| formula | symmetry | system | theory | remark | result | experiment |
|---|---|---|---|---|---|---|
| MgPd₂Pb | Fm-3m, No. 225 | - | DFT (r2SCAN) | - | cell volume per atom 18 Å3/atom | - |
| 3-fold V_O beside both dopants in (Sn, La) co-doped polar HfO₂ with Δμ(O) = −2 eV | - | - | VASP (PBEsol, Makov-Payne) | - | trap depth of the first electron 2.67 eV; first-electron relaxation energy 1.14 eV; effective correlation energy U -0.195 eV; binding energy (BE) 0.838 eV | - |
| B2 KCl | Pm-3m | - | r2SCAN+rVV10 | - | calculated minimum direct energy gap 6.09 eV | KCl (NaCl structure, Fm-3m): band gap 8.5 eV (approximate value) |
| YAu₂ | I4/mmm, No. 139 | - | r2SCAN+rVV10 | - | formation enthalpy -0.9 eV atom⁻¹ | formation enthalpy -253.8 kJ/mol, or -0.8768 eV/atom (high-temperature direct synthesis calorimetry) |
| Na₄SnO₃ | Cc, No. 9 | - | r2SCAN+rVV10 | - | density ρ 3.30 g/cm3; energy above the lowest-energy combination of other phases -23 meV/atom; E_coh per atom 3.63 eV atom⁻¹ | - |
| NpAl₂Si₂ | P-3m1, No. 164 | - | DFT (r2SCAN) | - | formation enthalpy -0.3 eV atom⁻¹ | - |
| Li₃AgTe₂ | Cmcm, No. 63 | - | DFT (r2SCAN) | - | density ρ 4.54 g/cm3; energy above the lowest-energy combination of other phases 11 meV/atom; E_coh per atom 2.93 eV atom⁻¹ | - |
| Nd₃AlTi₃O₁₂(111) surface | P1, No. 1 | - | DFT (r2SCAN) | - | surface energy γ 1.3 J/m² | - |
| Ce-activated {Ca₈Lu₄}[Mg₄Sc₃Al₁](Si₁₂)O₄₈ | - | - | VASP (PBE) | - | lattice parameter a of the host crystal 12.160 Å; emission photon energy 2.355 eV; vibronic bandwidth (300 K) 218 meV | - |
| GdCo₃ | C2/m, No. 12 | - | DFT (r2SCAN) | - | density ρ 9.31 g/cm3; energy above the lowest-energy combination of other phases -3 meV/atom; E_coh per atom 4.63 eV atom⁻¹; N(E_F) 0.76 per eV per atom | GdCo3 (R-3m): density 9.26 g/cm³ |
| K₂BaTe₂ | P-3m1, No. 164 | - | r2SCAN+rVV10 | - | cell volume per atom 43 Å3/atom | - |
| Li₂Ca₃S₄ | C2/c, No. 15 | - | hybrid DFT (HSE06) | - | calculated band-gap energy 4.4 eV | - |
| TbAl₂C₂H | R-3m, No. 166 | - | DFT (r2SCAN) | - | density ρ 5.31 g/cm3; energy above the lowest-energy combination of other phases 66 meV/atom | - |
| silicon grown at 1150 °C with boron and tin doping concentrations of 10^18.65 and 10^19.1 cm⁻³ | - | - | Our DFT code (r2SCAN) | an upper limit | decimal logarithm of the compensation charge density in cm⁻³ 12 | - |
| TlLaSe2 | R-3m | - | r2SCAN+rVV10 | - | calculated band-gap energy 1.9 eV | - |
| Ba3W2O9 | P63/mmc | ion: Cu, by: interstitial | the learned potential PET-MAD (on structures that it relaxed and DFT didn't) | - | Cu interstitial migration barrier (MLIP) 1.79 eV | - |